Computed values

W3NbS8 (P-6m2, No. 187), -1% uniaxial strain parallel to [0001] by r2SCAN -> density of states within about 0.4 eV of the Fermi level 0.181 states/eV per atom
NiPtGeSi (Pm, No. 6), +1.2% isotropic strain within the (001) plane by PET-MAD-S 1.6 (machine-learned potential) -> volume 14.4 Å³/atom
In3GaP4 (Cm) by PBEsol -> energy of formation -0.24 eV/atom
Cd6Se5Te (R3, No. 146), +2% uniaxial strain parallel to [0001] by PET-OMAD-S (machine-learned potential) -> energy relative to the unstrained cell 2.047 meV/atom, uniaxial stress, positive in tension 1.145 GPa
NiPtRu2Ge4 (Pm, No. 6) by PBE -> volume 15.1 Å³/atom
TaS2, sheet, +1.5% biaxial strain in its plane by PET-MAD-S 1.6 (machine-learned potential) (remark: without LO-TO splitting) -> top optical phonon 352 cm-1
W2VCN2 (Cm, No. 8), -3% isotropic strain within the (010) plane by PBEsol -> volume 9.2 Å³/atom
GaInSTe (Pmn21, No. 31), uniaxial strain ∥ [100]: +3%, transverse dimensions constant by HSE06@PBE (remark: doubtful) -> calculated band gap 1.35 eV
Ge2SSe (P21/m), -1.5% uniaxial strain along [010] by rev-vdW-DF2 -> longest distance from Se to its first shell of neighbours 2.603 Å, mean transverse strain 0.726 %
ordered Mg0.4Zn0.6O (Imm2, No. 44), -3% isotropic strain within the (010) plane by PBEsol -> hole mass (harmonic mean over directions) 1.280 m_e, energy relative to the unstrained cell 14.57 meV/atom, mean in-plane stress, positive in tension -6.222 GPa
SiGe (Cc), -3% biaxial strain in the (010) plane by PBEsol -> longest distance from Ge to its first shell of neighbours 2.439 Å, strain normal to the (010) plane 1.868 %
Co4FeCrGe2 (R-3m, No. 166), -1% isotropic strain within the (0001) plane by PBEsol -> volume 11.2 Å³/atom
ordered Hf0.25Ti0.75Si (Pm, No. 6), +0.75% [100]/[010] shear strain by PBE -> density of states within about 0.4 eV of the Fermi level 0.391 states/eV per atom
rock-salt hafnium carbide (Fm-3m, No. 225), +0.5% isotropic strain within the (001) plane by PBEsol -> lowest optical phonon at the zone centre (negative if imaginary) 435.7 cm⁻¹
MoW2N3 (P-6m2, No. 187), -3% uniaxial strain parallel to [1-100] by MACE-MPA-0 (machine-learned potential) -> energy relative to the unstrained cell 16.50 meV/atom, uniaxial stress, positive in tension -18.56 GPa
ordered NbAs0.75P0.25 (P1, No. 1), ordered P1 structure with 44% unlike-atom pairs by SevenNet-0 (machine-learned potential) -> volume 17.6 Å³/atom
ZnPbSe2 (R-3m, No. 166) by r2SCAN (remark: doubtful) -> density of states within about 0.2 eV of the Fermi level 0.027 states/eV per atom
Ni3Co (R-3m, No. 166), -1% uniaxial strain parallel to [0001] by MEAM (force field) -> energy relative to the unstrained cell 1.005 meV/atom, uniaxial stress, positive in tension -2.964 GPa
ordered Ta0.5Nb0.5C (Cm, No. 8), -4.5% uniaxial strain parallel to [100] by PBE -> density of states within about 0.4 eV of the Fermi level 0.332 states/eV per atom, energy relative to the unstrained cell 33.94 meV/atom, uniaxial stress, positive in tension -21.27 GPa
zirconium silicate (F-43m, No. 216) by HSEsol -> calculated smallest direct gap 6.482 eV
CuAu-I-type MnPt, +2% uniaxial strain parallel to [001] by PET-OMat-S (machine-learned potential) (remark: doubtful: it relaxed to a cell whose proportions differ from the given one's by over 8%) -> volume 15.0 Å³/atom; vs measured: unstrained MnPt (P4/mmm): volume = 13.79 Å³/atom (diffraction)
B82 InNi2 by PBE -> energy of formation 0.00 eV/atom
sodium metasilicate (Cmc21, No. 36) by GW (G0W0@PBE) -> calculated smallest direct gap 7.239 eV
Al5CuS8 (F-43m, No. 216) by PBE+D4 (remark: without LO-TO splitting) -> top optical phonon 463 cm-1